Simulation summary

With HSE06+D3, we obtain for N (space group P6₃/mmc, No. 194) (remark: doubtful) a reciprocal of the direction-averaged inverse hole effective mass of 3.267 m_e. With WC, we obtain for antiperovskite Ca3SnO (space group Pm-3m) (remark: doubtful) a calculated VBM–CBM gap of 0.0 eV. Calculations on CGa₄Cl₆O (space group R3m, No. 160) with optB86b-vdW yield a reciprocal of the direction-averaged inverse hole effective mass of 1.148 m_e. Calculations on RbKMoCl₄Br₂ (space group C2, No. 5) (uniaxial strain ε = +1.2% along [001]) with r2SCAN yield a longest center-to-vertex distance in the Rb coordination polyhedron of 3.719 Å and an average lateral strain of -0.356 %. Calculations on 87R-SiC ((0001) in-plane biaxial strain of +2.4%, no out-of-plane cell relaxation) with r2SCAN yield an energy relative to the unstrained structure of 22.20 meV/atom and a ⟨σ_∥⟩ (tension positive) of 13.61 GPa. With r2SCAN, we obtain for ThSnS₃ (space group P2₁/m, No. 11) an E_f of -1.5 eV per atom. With PET-OMAD-S (machine-learned potential), we obtain for NbW₂Pt₂Al₄ (space group C222, No. 21) (pressurized to 4 GPa) a V/N of 15 Å3/atom. With LDA, we obtain for Cd₂Sn₂Sb₃P (space group C2, No. 5) (remark: doubtful: it includes the strain energy of another functional's geometry) an E_f of 0.0 eV per atom. Calculations on Co₃Si₂ (space group R3̄m, No. 166) with MACE-MPA-0 (machine-learned potential) yield an E_f of -0.4 eV per atom. Calculations on C6H6N2O2 (space group Pna21) (at 4 GPa) with rVV10 (remark: doubtful) yield a reciprocal of the direction-averaged inverse hole effective mass of 5.551 m_e. Calculations on BaRuGa₆ (space group P4/mmm, No. 123) with SevenNet-0 (machine-learned potential) yield an elastic stiffness c44 of 12.45 GPa, a ν (Hill average) of 0.402, an aggregate compressional wave velocity V_P of 3.475 km/s, a transverse elastic wave velocity in the polycrystal of 1.407 km/s and a θ_D from the mean sound velocity of 172.8 K. With HSE06, we obtain for In₃Al₂P₅ (space group P4/mmm, No. 123) a calculated VBM–CBM gap of 0.0 eV. Experiment gives In3Al2P5 (alloy, P63mc) a band gap of 2.23 eV (nanostructure, 300 K, photoluminescence). With PBEsol, we obtain for LaZnAl (space group P6₃mc, No. 186) an E_f of -0.4 eV per atom. Calculations on PbMn₂F₆ (space group P3̄1m, No. 162) (lattice fixed to that of PbCo₂F₆) with HSE06 yield a calculated VBM–CBM gap of 4.4 eV. Calculations on SrMnTeO₆ (space group P312, No. 149) with HSE06 yield a V/N of 13 Å3/atom. Calculations on Bi₂Sb₄SeTe₈ (space group Cm, No. 8) ((001) plane strained biaxially by +3.6%) with HSE06+D3 yield a longest center-to-vertex distance in the Sb coordination polyhedron of 3.281 Å and an out-of-plane strain ε_⊥ for the (001) orientation of -4.130 %.